DFT (PBEsol) gives CoPdSn6 in R-3 (on the lattice of CoCuSn6) a density of states N(E) averaged over approximately E$_{F}$ ± 0.2 eV of 0.618 states/eV per atom, an elastic stiffness c11 of 96.46 GPa, an elastic stiffness c12 of 91.80 GPa, an elastic stiffness c13 of 72.22 GPa, an elastic stiffness c33 of 82.88 GPa and an elastic stiffness c44 of 8.72 GPa.

DFT (PBEsol) predicts that CoAu$_{4}$Ni$_{2}$Cu in No. 99 has a density of states N(E) averaged over approximately E$_{F}$ ± 0.2 eV of 1.016 states/eV per atom, an electron spin polarization in an energy window around E$_{F}$ of -46.65 %, a Hill-averaged shear modulus G$_{H}$ of 47.66 GPa, an E$_{VRH}$ of 131.9 GPa, an elastic stiffness c11 of 229.8 GPa and an elastic stiffness c12 of 166.1 GPa.

hybrid DFT (HSE06) predicts that La2Ni4GaSi3 in P-4m2 has a density of states N(E) averaged over approximately E$_{F}$ ± 0.2 eV of 0.457 states/eV per atom.

MS2 predicts that YHf$_{2}$Co$_{3}$ in No. 123 (remark: doubtful) has a density of states N(E) averaged over approximately E$_{F}$ ± 0.2 eV of 0.372 states/eV per atom and a largest single-site spin moment (m$_{max}$) of 1.195 μ_B.

WC predicts that BaCaMn$_{4}$Sb$_{4}$ in No. 6 has a density of states N(E) averaged over approximately E$_{F}$ ± 0.2 eV of 0.815 states/eV per atom, an electron spin polarization in an energy window around E$_{F}$ of -17.57 % and a largest single-site spin moment (m$_{max}$) of 2.676 μ_B.

Measurements on Co0.25Pd0.75 (alloy, Fm-3m) find a magnetic anisotropy constant of 0.07 MJ/m³ (perpendicular film anisotropy Ku = MsHk/2, 50 nm sputtered film on MgO seed, nominal composition, approximate). Measurements on unstrained Pd3Co (alloy, Fm-3m) find an ordered moment of 2 μB (for Co, neutron diffuse scattering). DFT (PBEsol) predicts that Pd$_{3}$Co in No. 194 (+1.5% biaxial strain in the (0001) plane) has a density of states N(E) averaged over approximately E$_{F}$ ± 0.2 eV of 1.423 states/eV per atom, an electron spin polarization in an energy window around E$_{F}$ of -76.75 %, a largest single-site spin moment (m$_{max}$) of 2.086 μ_B, a spin-orbit-induced magnetic anisotropy energy (positive for an easy axis) of 0.152 meV per atom, a magneto-crystalline anisotropy energy (MAE) per volume (positive values favour an easy axis) of 1.744 MJ/m³ and an orbital moment m$_{orb}$ of the most strongly magnetic element of 0.129 μ_B.

SCAN predicts that copper thiochromite in No. 12 (remark: not the ground state) has a density of states N(E) averaged over approximately E$_{F}$ ± 0.2 eV of 0.365 states/eV per atom, an electron spin polarization in an energy window around E$_{F}$ of -39.50 % and a largest single-site spin moment (m$_{max}$) of 1.438 μ_B.

DFT (r2SCAN) gives Hf$_{3}$NbC$_{2}$Si$_{2}$ in No. 156 (+4.5% uniaxial strain along [1-100], other dimensions held) a density of states N(E) averaged over approximately E$_{F}$ ± 0.2 eV of 0.426 states/eV per atom, a strain energy of 23.00 meV per atom and a tension-positive uniaxial stress of 10.62 GPa.

HISS gives Ni2PtAl3 in Cmmm (on the lattice of Ru2PtAl3) a density of states N(E) averaged over approximately E$_{F}$ ± 0.2 eV of 0.285 states/eV per atom.

MS-PBEl gives niobium subcarbide in No. 164 (+3.6% shear strain between [1-100] and [11-20]) a density of states N(E) averaged over approximately E$_{F}$ ± 0.2 eV of 0.387 states/eV per atom, a Fermi-surface average of v$_{F}$ of 3.095 10⁵ m/s, a strain energy of 7.677 meV per atom and a shear stress τ of 4.868 GPa.

DFT (PBEsol) gives La2PdAgO6 in R-3 (on the lattice of La2PdCuO6) a density of states N(E) averaged over approximately E$_{F}$ ± 0.2 eV of 0.479 states/eV per atom.

DFT (r2SCAN) gives Ti6AgIn in Pm-3 (at 1.5 GPa) (remark: doubtful: the average over energy may be far from the value at the Fermi level itself, and can even change the other way) a density of states N(E) averaged over approximately E$_{F}$ ± 0.2 eV of 0.967 states/eV per atom.

rVV10 gives TiPt2Se3Te3 in P3m1 a density of states N(E) averaged over approximately E$_{F}$ ± 0.2 eV of 0.355 states/eV per atom, a Hill-averaged shear modulus G$_{H}$ of 26.27 GPa, an E$_{VRH}$ of 66.46 GPa, an elastic stiffness c11 of 121.9 GPa, an elastic stiffness c12 of 38.65 GPa and an elastic stiffness c13 of 28.48 GPa.

r²SCAN+rVV10 gives CaRh2Sn7 in I4/mmm a density of states N(E) averaged over approximately E$_{F}$ ± 0.2 eV of 0.401 states/eV per atom.

DFT (PBEsol) predicts that SrCaIrPtSn4 in Amm2 (-0.5% biaxial strain in the (001) plane) has a density of states N(E) averaged over approximately E$_{F}$ ± 0.2 eV of 0.387 states/eV per atom, a strain energy of 0.597 meV per atom and an average of the two in-plane principal stresses (tension taken as positive) of -0.880 GPa.

DFT (LDA) predicts that B2 rhodium aluminide in No. 221 (-2% biaxial strain in the (110) plane) has a density of states N(E) averaged over approximately E$_{F}$ ± 0.2 eV of 0.310 states/eV per atom and a Fermi-surface average of v$_{F}$ of 5.195 10⁵ m/s.